Calculated properties

At the DFT (PBEsol) level, tetragonal SnTiSr₂O₆ (I4/m) shows a volume of 13 Å³ per atom.
At the PBEsol+SOC level, trigonal AlBNAs (P3m1) (at 5 GPa) shows a calculated band gap of 0.3 eV.
At the DFT (PBEsol) level, rhombohedral BiSbTe₃ (R3m) (at 8 GPa) shows a change in volume of -12.30 %.
According to DFT (r2SCAN), hexagonal V₄HfC₃ (P6₃/mmc) has a density of states within about 0.4 eV of the Fermi level of 0.668 states/eV per atom.
According to DFT (PBEsol), orthorhombic Nb₂TaCs₃O₉ (Cmmm) has an electron effective mass of 0.39 electron masses.
At the PBE+D3(BJ) level, trigonal VO₂ (P3̄m1) shows a density of states within about 0.2 eV of the Fermi level of 0.556 states/eV per atom, a mean Fermi velocity of 1.367 10⁵ m/s, a spin polarisation near the Fermi level of 99.93 % and a largest spin moment on one atom of 0.957 μB.
According to DFT (r2SCAN), gaspéite (NiCO₃) (spins ferromagnetic) has a largest spin moment on one atom of 1.712 μB. Experiment gives NiCO3 (R-3c) an ordered moment of 1.9 μB (for Ni, at 4.5 K, by neutron diffraction, on a powder).
According to DFT (PBEsol), ZrSe2 (P21/c) has an elastic Debye temperature of 251.4 K.
At the DFT (PBE) level, tetragonal CoPtFe₃ (P4mm) (remark: doubtful: it includes the strain energy of another functional's geometry) shows a formation energy of -0.1 eV per atom.
According to DFT (PBE), orthorhombic Hf₂SrCaO₆ (Amm2) has a hole mass (harmonic mean over directions) of 1.257 m_e.
At the DFT (PBE) level, Ti2NbN3 (P-3m1) shows a density of states within about 0.2 eV of the Fermi level of 0.454 states/eV per atom.
At the PET-OMAD-S (machine-learned potential) level, cubic WCuSr₂S₆ (Fm3̄m) shows a lowest optical phonon at the zone centre (negative if imaginary) of -124.3 cm⁻¹.
At the PBEsol+SOC level, a sheet of MgSiSe3 (remark: doubtful) shows a work function of 6.2 eV.
According to r²SCAN+rVV10, monoclinic As₂S₃ (C2/m) (remark: without LO-TO splitting) has a highest zone-center phonon of 355 cm⁻¹.
At the CHGNet 0.3.0+D3(BJ) (machine-learned potential) level, CdTe (-1% biaxial strain in the (111) plane) shows a lowest optical phonon at the zone centre (negative if imaginary) of 114.0 cm⁻¹.
At the PET-OMAD-S (machine-learned potential) level, cubic In (Pm3̄m) (at 1 GPa) shows a volume of 27 Å³ per atom. Measurements on In (I4/mmm) at ambient pressure find a volume of 25.49 Å³/atom (diffraction).